Simulation summary

Compound & Symmetry & experiment & Method & Bulk modulus K [GPa] \\
\hline
Sr2CoPdO5 & Cmc21 & - & r2SCAN+U & 79 \\
Mg$_{14}$ZnNiO$_{16}$ & Pmmm, #47 & - & r2SCAN+U & 171 \\
Rh$_{5}$Zn$_{4}$Ga & P4/mmm, #123 & - & r2SCAN meta-GGA & 200 \\
NiGeTe & Pmn2$_{1}$, #31 & - & r2SCAN meta-GGA & 96 \\
Li$_{5}$NCl$_{2}$ & R$\bar{3}$m, #166 & - & r2SCAN meta-GGA & 40 \\
Nb$_{3}$Te$_{4}$ & C2/m, #12 & Nb3Te4 (P63/m): bulk modulus 70 GPa (synchrotron powder X-ray diffraction in a diamond anvil cell) & r2SCAN meta-GGA & 69 \\
ZrAu$_{4}$ & I4/m, #87 & - & r2SCAN meta-GGA & 157 \\
K$_{2}$TiP$_{2}$ & Ibam, #72 & - & r2SCAN+rVV10 & 29 \\
SrPdGaSn & R3m, #160 & - & r2SCAN meta-GGA & 60 \\
Rb2Li5B7O14 & Ama2 & - & r2SCAN meta-GGA & 43 \\
ZrCoCu2 & I4/mmm & - & r2SCAN meta-GGA & 162 \\
AlTiV2O6 & R3 & - & r2SCAN+U & 219 \\
Sr$_{2}$AgAuP$_{2}$ & P$\bar{6}$m2, #187 & - & r2SCAN meta-GGA & 66 \\
Sc5Ru6Sn & Cmmm & - & r2SCAN meta-GGA & 161 \\
VMnRhIr & Pmmm, #47 & - & r2SCAN meta-GGA & 208 \\
ZrTa$_{2}$C & Cmmm, #65 & - & r2SCAN meta-GGA & 188 \\